We ran DFT (LDA) on Cr2Se3 [R-3] (on the lattice of Cr2S3) and found that its net magnetization is 0.17 Bohr magnetons per atom. When Mg4Fe6O13 [Fmm2] is calculated with PBE+U, the net magnetization is 0.00 Bohr magnetons per atom. We ran DFT-PBEsol on MnAl [Pm-3m] (+1.5% shear strain between [110] and [001]) and found that its net magnetization is 0.93 Bohr magnetons per atom. We ran DFT-r2SCAN on AlFeBi2O6 [R-3] ((0001)-plane biaxial strain: +1%) and found that its net magnetization is 0.50 Bohr magnetons per atom. When Sc2FeBiO6 [R3] is calculated with DFT-PBE, the net magnetization is 0.50 Bohr magnetons per atom. We ran DFT-r2SCAN on NiIrDy2 [Fm-3m] (+1.5% [001] uniaxial strain) and found that its net magnetization is 2.44 Bohr magnetons per atom. We ran DFT-PBE on PtCo2Fe3 [Imma] ((001)-plane biaxial strain: +0.5%) and found that its net magnetization is 2.03 Bohr magnetons per atom. When MnAs (phase not stated) is measured, the saturation moment per atom is 1.7 μB (low-temperature saturation value). When manganese arsenide (MnAs) [Pnma] is calculated with optB88-vdW, the net magnetization is 0.88 Bohr magnetons per atom. We ran DFT-PBEsol on hexagonal neodymium oxide ((0001)-plane biaxial strain: +1.5%) and found that its net magnetization is 1.20 Bohr magnetons per atom. When Ni2SrO3 [Pmmn] is calculated with DFT-r2SCAN, the net magnetization is 0.00 Bohr magnetons per atom. We ran DFT (LDA) on TaTiO4 [Cmmm] and found that its net magnetization is 0.00 Bohr magnetons per atom. We ran DFT-PBEsol on Co3Zr3Ge2Si [P-6] and found that its net magnetization is 0.06 Bohr magnetons per atom. We ran rVV10 on NiFeS2 [Fd-3m] and found that its net magnetization is 0.55 Bohr magnetons per atom. We ran DFT-PBEsol on manganese tetraboride (MnB4) [Immm] (ferromagnetic (001) planes stacked antiferromagnetically) and found that its net magnetization is 0.00 Bohr magnetons per atom. We ran DFT-PBE on Ga10CoY3 [Pmmm] and found that its net magnetization is 0.00 Bohr magnetons per atom. When FeScBC [P4mm] is calculated with DFT-r2SCAN, the net magnetization is 0.46 Bohr magnetons per atom. We ran DFT-PBE on Ga2MnZr [Cmmm] and found that its net magnetization is 0.63 Bohr magnetons per atom. When MnCd2O3 [Immm] is calculated with PBE+U, the net magnetization is 0.00 Bohr magnetons per atom. In the lab, MnB2 (P6/mmm) shows a saturation moment per atom of 0.0833 μB (AlB2 type, bulk magnetic measurements). When manganese diboride (MnB2) [P6/mmm] is calculated with DFT-PBEsol (remark: not the ground state), the net magnetization is 0.57 Bohr magnetons per atom. We ran DFT-r2SCAN on Ni6PtCo [P4/mmm] and found that its net magnetization is 0.83 Bohr magnetons per atom. When Mn2Sr2O5 [P4/mmm] (ferromagnetic (100) planes stacked antiferromagnetically) is calculated with LAK, the net magnetization is 0.00 Bohr magnetons per atom. When VSn2S5Se [P3m1] is calculated with r2SCAN+rVV10, the net magnetization is 0.11 Bohr magnetons per atom. We ran DFT-PBE on InFeHf [P21/m] and found that its net magnetization is 0.00 Bohr magnetons per atom. In the lab, unstrained FeNi (alloy, Fm-3m) shows a saturation moment per atom of 1.64 μB (magnetic induction). We ran optB88-vdW on L10 FeNi (uniaxial ε_[100] = +1.5%, ε⊥ = 0) and found that its net magnetization is 1.62 Bohr magnetons per atom.